DFT results

Compound; Space group; Case; experiment; Method; Remark; Volume [Å³/atom]
Pb4GeTe5; I4; -; -; PET-MAD-S 1.6 (machine-learned potential); -; 33.8
trigonal VSnPtS6; #156; -; -; rev-vdW-DF2; -; 19.7
tetragonal Sr2HfTiO6; #123; at 5 GPa; -; DFT (LDA); -; 12.2
orthorhombic Co3GeSi; #63; no spin; -; DFT-PBEsol; -; 11.6
tetragonal SrAg2Sn2; #129; -; SrAg2Sn2 (I4/mmm): volume = 25.58 Å³/atom (diffraction); OFR2; -; 24.8
tetragonal B2PAs; #122; +0.8% uniaxial strain along [001]; -; DFT-r2SCAN; -; 12.7
tetragonal PbGe3; #115; -; -; DFT-r2SCAN; -; 27.1
keatite (SiO2); -; -1.5% uniaxial strain along [110]; unstrained SiO2 (P41212): volume = 13.34 Å³/atom (diffraction); PET-OMat-S (machine-learned potential); -; 14.6
reidite (ZrSiO4); -; at 16 GPa; ZrSiO4 (I41/a) at ambient pressure: volume = 10.09 Å³/atom (diffraction); CHGNet 0.3.0 (machine-learned potential); -; 9.5
tetragonal Ba2Cu2ZnO2S2; #139; -; -; LDA+U; -; 15.9
tetragonal TiCoIrPt; #93; -; -; PET-OMat-S (machine-learned potential); -; 14.4
triclinic C23H12F3NO6S4; #2; -; volume = 12.19 Å³/atom (300 K, diffraction); PET-OMat-S+D3(BJ) (machine-learned potential); -; 11.2
MnNi3S4; P-43m; -; -; DFT-r2SCAN; -; 16.6
trigonal AgIn2LaBi2; #164; -; -; DFT-r2SCAN; -; 28.2
Mn2CoAl2B2; Cmmm; -; -; SevenNet-0 (machine-learned potential); doubtful: it relaxed to a cell whose proportions differ from the given one's by over 8%; 9.9
rhombohedral MgTi3Co4; #166; -; -; SevenNet-0 (machine-learned potential); -; 13.4
orthorhombic TiRuAl; #38; -3% uniaxial strain along [001]; -; rev-vdW-DF2; -; 15.3
MnAg3; P4/nmm; -; -; DFT-r2SCAN; -; 16.8
triclinic Sr2IrBiO6; #2; -; -; DFT-HSE06; "not the ground state; doubtful"; 14.3
La2Y2PtCu3; Cm; -; -; DFT-r2SCAN; -; 23.4
rutile-type NiF2; -; -; volume = 11.11 Å³/atom (diffraction); DFT-PBEsol; not the ground state; 11.0
tetragonal Ba4Zr3TiO12; #123; -; -; PET-MAD-S 1.6 (machine-learned potential); -; 14.3
monoclinic Pd3Se4; #12; -0.5% uniaxial strain along [100]; -; PET-MAD-S 1.6 (machine-learned potential); -; 19.7
orthorhombic Ta11W; #65; +1.5% biaxial strain in the (001) plane; -; PET-OMAD-S (machine-learned potential); -; 17.6